Relaxed structures from a DFT study of Sb on La's site in La2O3 (P-3m1)

They can include metastable forms and reference structures, such as a clean host or a free molecule. Learned potentials proposed many of the starting structures, and made any amorphous part.

A periodic cell (La23O36Sb), relaxed in r2SCAN with forces of up to 0.28 eV/Å left:
60
Lattice="7.8705 0 -6.1266 -3.9353 6.8161 -6.1266 3.9353 6.8161 6.1266" pbc="T T T"
O 5.945 5.761 -8.379
O 1.905 5.77 -8.31
La 3.933 4.55 -7.632
La 5.893 7.908 -7.542
La 1.935 7.981 -7.545
O 3.935 9.085 -7.376
O 5.665 3.565 -6.203
O 7.838 6.623 -6.069
O -0.15 6.942 -6.073
O 3.986 6.54 -6.036
O 6.118 10.4 -6.038
Sb 7.871 2.271 -4.812
La 3.939 9.086 -4.697
La 3.994 2.284 -4.645
La 5.881 5.604 -4.624
La -2.001 5.724 -4.648
La 1.99 5.659 -4.619
La -0.054 9.146 -4.624
La 7.883 9.117 -4.616
La 5.984 12.512 -4.626
O -0.027 4.547 -4.026
O 5.885 7.946 -4.039
O 1.976 7.975 -4.041
O 3.949 11.341 -4.042
O 6.324 1.388 -3.889
O 7.882 4.054 -3.891
O 3.917 4.509 -3.899
O -2.397 8.189 -3.888
O 7.917 11.36 -3.9
O 3.983 2.198 -2.251
O 9.751 5.674 -2.252
O -0.002 2.272 -2.24
O 1.924 5.705 -2.217
O 6.016 5.687 -2.178
O -0.047 8.985 -2.18
O 7.875 9.04 -2.216
O 3.938 9.087 -2.187
O 2.011 12.525 -2.219
La 1.972 1.156 -1.56
La -0.016 4.538 -1.56
La 1.981 7.941 -1.564
La 9.851 7.937 -1.559
La 5.911 7.968 -1.564
La 3.919 11.356 -1.567
La 3.94 4.546 -1.503
La 0 11.352 -1.508
La 7.915 4.554 -1.416
O 2.218 3.539 -0.079
O 1.951 10.241 -0.051
O 5.928 10.231 -0.05
O -0.015 13.341 -0.076
O 3.932 6.794 -0.049
O 5.641 3.501 0.088
O 8.058 6.885 0.058
La 1.95 5.625 1.481
La 5.873 5.673 1.509
La 3.935 9.089 1.46
O 1.981 7.922 2.102
O 5.921 7.979 2.1
O 3.915 4.577 2.226

A periodic cell (La23O36Sb, charge +1, atomic moments summing to 0.8 μB), relaxed in r2SCAN with forces of up to 0.18 eV/Å left:
60
Lattice="7.8705 0 -6.1266 -3.9353 6.8161 -6.1266 3.9353 6.8161 6.1266" pbc="T T T"
O 5.943 5.758 -8.39
O 1.921 5.767 -8.294
La 3.94 4.565 -7.645
La 5.883 7.899 -7.53
La 1.928 7.995 -7.533
O 3.934 9.087 -7.314
O 2.055 3.416 -6.153
O 5.902 3.441 -6.197
O 7.83 6.631 -6.076
O -0.141 6.945 -6.079
O 4.042 6.508 -6.037
O 6.119 10.464 -6.038
Sb 7.871 2.272 -4.82
La -1.978 5.719 -4.652
La 3.938 9.085 -4.667
La 3.977 2.266 -4.648
La 2.02 5.642 -4.624
La 5.914 5.619 -4.606
La -0.056 9.109 -4.605
La 7.879 9.151 -4.622
La 5.952 12.532 -4.608
O -0.012 4.555 -4.055
O 1.979 7.964 -4.024
O 5.893 7.953 -4.021
O 3.937 11.345 -4.025
O 6.346 1.405 -3.904
O 7.888 4.025 -3.903
O 3.964 4.492 -3.914
O -2.423 8.198 -3.904
O 7.904 11.409 -3.917
O 3.981 2.201 -2.262
O -0.001 2.274 -2.291
O 9.754 5.675 -2.263
O 1.96 5.684 -2.212
O 6.006 5.674 -2.164
O -0.052 9.001 -2.164
O 7.878 9.082 -2.209
O 1.974 12.504 -2.212
O 3.939 9.089 -2.14
La 1.956 1.154 -1.581
La -0.007 4.527 -1.583
La 1.978 7.926 -1.554
La 5.925 7.971 -1.555
La 9.859 7.951 -1.58
La 3.909 11.368 -1.556
La 3.95 4.533 -1.517
La -0.018 11.352 -1.519
La 7.931 4.555 -1.402
O 2.001 3.402 -0.076
O 3.903 6.74 -0.028
O 1.918 10.287 -0.029
O 5.585 3.468 0.085
O 8.055 6.875 0.052
La 3.936 9.088 1.436
La 1.943 5.647 1.478
La 5.843 5.655 1.502
O 1.966 7.932 2.074
O 5.92 7.96 2.074
O 3.878 4.543 2.211
O 3.913 6.786 6.048
